At the HSE12s level, the (010) surface plane of Bi2 Se1 Te2 [P21/m] (10.8 Å film) (remark: doubtful: the cell's symmetry or starting geometry may have kept it from a lower structure) shows a calculated lowest direct bandgap of 0.715 eV. Experimentally, Bi2 Se1 Te2 (R-3m) has a band gap of 0.3 eV (n-type).
At the DFT (PBEsol) level, Se substituting for Br (2-fold site) in TlPbBr3 [Cmcm] (1 in 18) shows an energy of substitution of 2.2 eV.
According to PBEsol+D3, ordered BaIn1.5Ga0.5O4 [R-3m] (remark: doubtful: it includes the strain energy of another functional's geometry) has a formation energy of -2.1 eV atom⁻¹.
According to DFT-LDA, V substituting for Ge in orthorhombic MgGeN2 [Pna21] (1 in 8) has a net spin magnetic moment per cell of 1 Bohr magnetons and a largest local magnetic moment (spin contribution) of 0.998 Bohr magnetons.
According to r2SCAN meta-GGA, the (100) surface of Cs2AgBiCl6 [I4/m] (15.1 Å film) has an IP of 5.9 eV. In experiments on Cs2AgBiCl6 (Fm-3m), the ionisation energy is 6 eV (film, UPS).
According to SevenNet-0 (machine-learned potential), Ni3AuInBi [P3m1] has a cell volume per atom of 16 A^3/atom.
According to HSE06 hybrid DFT, the (110) surface of MgScZr2 [P4mm] (11.1 Å film) has a work function Φ of 3.4 eV.
At the HSE06 hybrid DFT level, Te substituting for B in V3B2 [P4/mbm] (1 in 12) shows an energy of substitution of 5.9 eV.